Compound, Space group, Case, Functional, Remark, Result, experiment
SrBaSi4 (100) surface, "I-4m2, no. 119", d_slab = 6.7 Å, WC, -, density of states within about 0.2 eV of the Fermi level 0.404 states/eV per atom, -
Ge3SiO8, "C2/m, no. 12", "neutral Ge-on-Si antisite defect (GeSi), supercell size: 48 atoms", PBEsol, -, calculated widest gap near the Fermi level 2.217 eV; calculated gap between filled and empty levels 2.217 eV, -
NiPtRu2, "Cm, no. 8", -, PBEsol, -, volume 13.1 Å³/atom, -
TeSe, "P3221, no. 154", "neutral Se vacancy (VSe), Se-rich environment, 24 atoms per supercell", r2SCAN+rVV10, doubtful: it includes the strain energy of another functional's geometry, formation energy 0.81 eV, -
Ge11C, "P3m1, no. 156", "neutral Ge vacancy (VGe) (site 11 of 11), C-rich environment, 36 atoms per supercell", PBE, -, formation energy 2.01 eV, -
Al3GaN4, Pm-3m, -, GW (G0W0 from PBEsol), -, calculated band gap 3.39 eV, "Al3GaN4 (alloy, P63mc): band gap 5.2 eV (film, doped, 295 K, photoluminescence)"
rocksalt LiCl (001) surface, "Fm-3m, no. 225", d_slab = 10.3 Å, PW91, doubtful: it includes the strain energy of another functional's geometry, surface energy 0.12 J/m2, -
Cu4Br3Cl, "P-43m, no. 215", -, PET-OMAD-S+D3(BJ) (machine-learned potential), -, shear modulus (Hill average) 9.63 GPa; Young's modulus (Hill average) 27.49 GPa; highest zone-centre vibration of the computed cell 247.9 cm⁻¹; energy of mixing from CuCl and CuBr in the F-43m structure 2.054 meV/atom; Poisson's ratio (Hill average) 0.427; longitudinal speed of sound in a polycrystal 3.734 km/s, -
delafossite CuScO2, R-3m, -, PBEsol, -, lattice constant a 3.201 Å; lattice constant c 16.96 Å; density 4.651 g/cm³; mean distance to the nearest neighbour 1.889 Å; shortest distance between two atoms 1.816 Å, "a = 3.22, c = 17.1 Å (3-layer polytype, powder)"
orthorhombic NiGe, "Pnma, no. 62", -, LDA, -, volume 12.7 Å³/atom, volume 13.40 Å³/atom (diffraction)
PtTiSi2 (100) surface, "Pmn21, no. 31", d_slab = 6.1 Å, PBE, -, work function 4.55 eV, -
B3Sb2As (100) surface, "Imm2, no. 44", d_slab = 3.6 Å, LDA, -, ionization energy 5.23 eV, -
Al6NiRu, "P-6m2, no. 187", -, LDA, -, elastic constant C33 297.6 GPa; elastic constant C44 54.76 GPa; Poisson's ratio (Hill average) 0.355; longitudinal speed of sound in a polycrystal 6.568 km/s; transverse speed of sound in a polycrystal 3.113 km/s; elastic Debye temperature 428.6 K, -
ZnSr2N2, "I4/mmm, no. 139", "substitutional Bi impurity at the Sr site (BiSr), 1 out of 10", HSE06, -, calculated gap between filled and empty levels 0.752 eV; net spin moment of the cell 1 μB; largest spin moment on one atom 0.275 μB, -
trigonal Te, P3121, "(0001) surface, 7.9 Å film", PBE, -, work function 4.59 eV, "Te (P3121): work function 4.73 eV (approximate, photoelectric threshold)"
SnPdAg2, "Pmmn, no. 59", -, PBE, -, density of states within about 0.2 eV of the Fermi level 0.323 states/eV per atom, -